DFT results

Sc2S2Te (Immm), +4.5% biaxial strain in the (100) plane by LDA => volume 25 Å³/atom
SrCaZrPbO6 (R3), -1.6% uniaxial strain along [1-100] by r2SCAN => volume 14 Å³/atom
K2CdSiSe4 (No. 121) by HSEsol => volume 31 Å³/atom
MnAl (No. 123), at 15 GPa by MACE-MPA-0 (machine-learned potential) => volume 12 Å³/atom
Al2B3P4Sb (No. 160) by r2SCAN+SOC => volume 16 Å³/atom
Rb2Sb2STe3 (No. 1) by PET-MAD-S 1.6 (machine-learned potential) => volume 41 Å³/atom
cubic Laves phase LaRu2 by r2SCAN => volume 19 Å³/atom; vs experiment: volume 19.10 Å³/atom (diffraction)
Si2CGe (No. 31), under uniaxial strain of -1.2% in the [010] direction by GFN1-xTB (tight binding) => volume 16 Å³/atom